ordered Mg$_{0.5}$Zn$_{0.5}$S$_{0.75}$Se$_{0.25}$ (P3m1) was studied in DFT (PBEsol) (remark: without LO-TO splitting), where its highest-frequency Γ mode without LO–TO splitting equals 388 cm-1.
Within SevenNet-l3i5 (machine-learned potential), GaInS$_{3}$ (R32) (-0.8% biaxial strain in the (0001) plane) is found to have an average volume per atom of 20.7 Å3/atom.
Within HSE06 hybrid DFT, BGaN$_{3}$Sc (Amm2) (on the lattice of GaAlBN3) is found to have a calculated bandgap of 2.17 eV.
Within DFT (PBE), ordered PbSi$_{0.5}$Ge$_{0.5}$O$_{4}$ (Pm) is found to have a calculated density of 7.641 g/cm^3, a mean nearest-neighbour (NN) spacing of 1.944 Å, a lattice constant a of 4.618 Å, a unit cell dimension b of 3.112 Å, a c-axis length of 9.725 Å and a conventional-cell β of 90.52 degrees.
When unstrained CuAlO2 (delafossite, R-3m) is measured, the highest zone-centre phonon is 767 cm⁻¹ (powder, Raman spectroscopy). Within rigid-ion Morse (force field), 2H-CuAlO2 (P63/mmc) (-4.5% uniaxial strain along [0001], other dimensions held) (remark: without LO-TO splitting) is found to have a highest-frequency Γ mode without LO–TO splitting of 1194 cm-1.
delta-Ga$_{3}$Ni$_{5}$ (-2% uniaxial strain along [001]) was studied in DFT (PBEsol), where its largest Ni–ligand distance in the first coordination shell equals 2.601 Å and its mean ε$_{trans}$ equals 0.779 %.
As measured, In0.75Ga0.25P (P63mc) has a band gap of 1.6 eV (nanostructure, 10 K, photoluminescence assigned to band-to-band emission). In3GaP4 (P-43m) (-2.4% biaxial strain in the (111) plane) was studied in DFT (PBE), where its calculated smallest valence-to-conduction band gap at the same k-point equals 0.703 eV.
CdO$_{3}$Zn$_{2}$ (Cm) (+3% uniaxial strain along [100]) was studied in DFT (PBEsol), where its E$_{strain}$ equals 3.223 meV/atom and its applied uniaxial stress (σ > 0 for tension) equals 2.787 GPa.